Computed values

ordered Ti₀.₅Hf₀.₅Se₂ (space group P3̄m1, No. 164), cell parameters taken from TiPtSe₄
functional: rev-vdW-DF2
remark: doubtful
electronic DOS in a window of about ±0.2 eV centered on the Fermi energy: 0.215 states/eV per atom

Li₅Co₂Mn₅O₁₂ (space group C2, No. 5)
functional: PBE+U
largest single-site spin moment (m_max): 4.480 μB

VSn₂Se₆ (space group P3̄m1, No. 164), [11̄00]–[0001] shear strain: +3.38%
functional: vdW-DF-C09
magnetization M: 0.13 μB/atom

TaNbO₅ (space group Pm, No. 6), biaxially strained by -1.2% in the (010) plane
functional: PBE
a: 3.820 Å
lattice constant b: 3.889 Å
unit-cell edge length c: 6.759 Å
crystal density: 6.085 g cm⁻³
average nearest-neighbor distance ⟨dNN⟩: 1.926 Å
minimum first-shell coordination distance d_min of Ta: 1.921 Å

In₂GaSeS₃ (space group P3m1, No. 156)
functional: LDA
remark: doubtful: it includes the strain energy of another functional's geometry
E_form: -0.53 eV per atom

PtNiGe₃ (space group P3m1, No. 156)
functional: PBEsol
crystal density: 9.742 g cm⁻³
average nearest-neighbor distance ⟨dNN⟩: 2.473 Å
a: 3.989 Å
unit-cell edge length c: 5.835 Å
average distance from the Ge site to its first coordination shell: 2.779 Å

Cs₂CuScBr₆ (space group P4/mmm, No. 123)
functional: PET-OMAD-S (machine-learned potential)
elastic constant C44: 10.26 GPa

Sb2S3, sheet, -0.5% biaxial strain in its plane
functional: PBEsol+D3
E(ε) − E(0): 0.399 meV atom⁻¹
mean in-plane 2D stress (positive = tensile): -0.516 N/m

ordered W₀.₅Mo₀.₅Se₂ (space group P6̄m2, No. 187)
functional: GFN1-xTB (tight binding)
cell volume per atom: 19.3 Å³ per atom

Hf₂Ti₅N₇ (space group C2/m, No. 12), C2/m ordering, 48% unlike pairs
functional: r2SCAN+rVV10
calculated Eg: 0.00 eV

titanium dioxide (space group P6₄22, No. 181)
functional: PBEsol
calculated lowest direct bandgap: 3.471 eV
measured: TiO2 (anatase, I41/amd): smallest direct gap = 3.98 eV (experiment quoted from earlier work)

ordered Mg₀.₅Zn₀.₅Se (space group Cm, No. 8), uniaxial [001] strain of +2.4%, laterally clamped
functional: GLLB-SC
conduction-band effective mass: 0.18 m₀

MoSe2, sheet
functional: WC
conduction-band effective mass: 0.53 m₀

ordered Sn₀.₅Ge₀.₂₅Si₀.₂₅O₂ (space group Pmmm, No. 47), biaxially strained by +2% in the (100) plane
functional: PBE
calculated Eg: 0.81 eV

manganese diboride (space group P6/mmm, No. 191), biaxially strained by +3% in the (0001) plane
functional: PBEsol
a: 3.077 Å
unit-cell edge length c: 2.825 Å
crystal density: 5.489 g cm⁻³
average nearest-neighbor distance ⟨dNN⟩: 1.941 Å
minimum first-shell coordination distance d_min of Mn: 2.269 Å
first-shell Mn bond distance (max.): 2.269 Å
measured: unstrained MnB2 (P6/mmm): a = 3.009, c = 3.039 Å, density = 5.3 g/cm³

PbBF₄I (space group F4̄3m, No. 216)
functional: PBE
hole eff. mass (directional harmonic avg.): 1.496 m₀

YCr₄Ni₃O₁₂ (space group Im3̄, No. 204)
functional: PBE+U
magnetization M: 0.75 μB/atom

tin selenide, 2D sheet
functional: PBE
mean in-plane stiffness (2D Young's modulus): 23.58 N/m

phenacite-type germanium nitride, biaxially strained by -1% in the (0001) plane
functional: HSE06@PBE
calculated Eg: 3.34 eV

beryllium sulfate (space group I4̄, No. 82)
functional: PBE
cell volume per atom: 12.3 Å³ per atom
measured: volume = 11.59 Å³/atom (diffraction)

lanthanum scandate (space group C2/m, No. 12), at 12 gigapascals
functional: CHGNet 0.3.0 (machine-learned potential)
cell volume per atom: 13.1 Å³ per atom
measured: LaScO3 (Pnma) at ambient pressure: volume = 13.31 Å³/atom (diffraction)

zinc tin nitride (space group P3m1, No. 156)
functional: PET-OMAD-S+D3(BJ) (machine-learned potential)
softest optical mode frequency at q = 0 (negative if unstable): 86.91 cm-1

MgGeN2 (space group P3m1), -1.5% biaxial strain in the (0001) plane
functional: PBEsol
remark: doubtful
minimum first-shell coordination distance d_min of N: 1.769 Å

Cs₃BiSbBr₉ (space group P3m1, No. 156), +2.4% uniaxial deformation along [11̄00]
functional: PBE
a: 8.321 Å
unit-cell edge length c: 9.955 Å
crystal density: 4.092 g cm⁻³
average nearest-neighbor distance ⟨dNN⟩: 3.056 Å
minimum first-shell coordination distance d_min of Bi: 2.780 Å
first-shell Bi bond distance (max.): 3.007 Å

NiAs-type PtSn (space group P6₃/mmc, No. 194), -1% uniaxial deformation along [112̄0]
functional: PET-OMat-S (machine-learned potential)
cell volume per atom: 20.7 Å³ per atom
measured: unstrained PtSn (P63/mmc): volume = 19.78 Å³/atom (diffraction)

PbSiC₂ (space group P3m1, No. 156), biaxially strained by -1% in the (0001) plane
functional: LDA
E(ε) − E(0): 3.503 meV atom⁻¹
direction-averaged in-plane stress σip (positive for tension): -4.302 GPa

Rb₄SrMn₃F₁₂ (space group R3̄m, No. 166)
functional: PBE+U
E_form: -3.16 eV per atom

2H-silicon carbide
functional: LDA
Voigt–Reuss–Hill shear modulus: 198.3 GPa
Young's modulus E in the Hill approximation: 461.9 GPa
elastic constant C11: 531.0 GPa
elastic constant C12: 108.7 GPa
elastic constant C13: 52.09 GPa
measured: SiC (phase not stated): Young's modulus = 450 GPa (approximate); SiC (α, P63mc): shear modulus = 191 GPa (ceramic, extrapolated to zero porosity)

Mg3ZnO4 (space group R-3m), -3% biaxial strain in the (0001) plane, other dimensions held
functional: PBE
hole eff. mass (directional harmonic avg.): 1.111 m₀
E(ε) − E(0): 23.62 meV atom⁻¹
direction-averaged in-plane stress σip (positive for tension): -13.52 GPa

cupric oxide, 2D sheet
functional: PBE
WF: 4.79 eV

lithium niobate (space group P4mm, No. 99)
functional: PBEsol
remark: without LO-TO splitting
top zone-centre optical mode: 747 cm-1
measured: LiNbO3 (R-3): highest zone-centre phonon = 738 cm⁻¹ (powder, Raman scattering)

ordered Si₀.₅Ge₀.₂₅Sn₀.₂₅ (space group P3m1, No. 156), biaxially strained by +2.4% in the (112̄0) plane
functional: rSCAN
electronic DOS in a window of about ±0.2 eV centered on the Fermi energy: 0.184 states/eV per atom